Simulation summary

At the PBE level, HfSi5N8 (R-3m) shows a B0 of 249 GPa.

At the PBE+D3(BJ) level, AlB4N5 (Fmm2) shows a lattice parameter a of 2.670 Å, a b lattice parameter of 32.53 Å, a c lattice constant of 4.622 Å, a mass density of 2.321 g/cc and an average nearest-neighbor distance ⟨dNN⟩ of 1.541 Å.

According to revPBE+D3(BJ), Tl (P63/mmc, No. 194) has an elastic stiffness constant C13 of 24.96 GPa, an elastic stiffness constant C33 of 59.95 GPa, an elastic stiffness constant C44 of 10.57 GPa and a Poisson's ratio (Voigt–Reuss–Hill average) of 0.390. In experiments on it, the C13 is 29.9 GPa (α-Tl, hcp), the C33 is 52.8 GPa (hexagonal, single crystal, 298 K, adiabatic), the C44 is 7.2 GPa (α-Tl, hcp) and the Poisson's ratio is 0.45 (polycrystal, 295 K).

According to r2SCAN, GeHf3C3Sn (P3m1, No. 156) has an electronic DOS in a window of about ±0.2 eV centered on the Fermi energy of 0.244 states/eV per atom.

At the MACE-MPA-0 (machine-learned potential) level, hcp Mg (P63/mmc, No. 194) (-2.4% biaxial strain in the (11-20) plane) shows a wavenumber of the lowest-lying optical phonon at the Brillouin zone centre (negative if imaginary) of 121.3 1/cm.

At the GFN1-xTB (tight binding) level, MoSSe (P-6m2, No. 187) (+1.6% biaxial strain in the (0001) plane) (remark: doubtful: it relaxed to a cell whose proportions differ from the given one's by over 8%) shows an average volume per atom of 20 Å^3/atom.

According to GFN1-xTB (tight binding), SnSi5C6 (P3m1) (-2.4% biaxial strain in the (0001) plane) has an average volume per atom of 11 Å^3/atom.

According to PBEsol, Ti2CO2 (I-4m2, No. 119) (remark: without LO-TO splitting) has a top zone-centre optical mode of 727 1/cm.

According to HSE06, CdIn2Se2Te2 (C2, No. 5) (-3% uniaxial strain along [100]) has a calculated band gap of 1.1 eV.

According to PET-OMat-S (machine-learned potential), Sn3N4 (I-43d, No. 220) has a shear modulus (VRH average) of 43.47 GPa, an aggregate Young's modulus Y (VRH) of 112.4 GPa, an elastic stiffness constant C11 of 114.3 GPa, an elastic stiffness constant C12 of 78.76 GPa and an elastic stiffness constant C44 of 77.91 GPa. When Sn3N4 (γ, spinel, Fd-3m) is measured, the shear modulus is 64 GPa (nanoindentation).

According to r2SCAN+rVV10, Pb2SnTiO6 (P4mm, No. 99) (remark: without LO-TO splitting) has a top zone-centre optical mode of 772 1/cm.

At the PBEsol level, ordered Si0.5Sn0.5 (Fm-3m, No. 225) shows an electronic DOS in a window of about ±0.2 eV centered on the Fermi energy of 0.524 states/eV per atom, a mean Fermi speed of 12.92 10⁵ m/s, a shear modulus (VRH average) of 23.75 GPa, an aggregate Young's modulus Y (VRH) of 64.43 GPa, an energy relative to the P3m1 phase of 146.1 meV per atom and a Poisson's ratio (Voigt–Reuss–Hill average) of 0.356.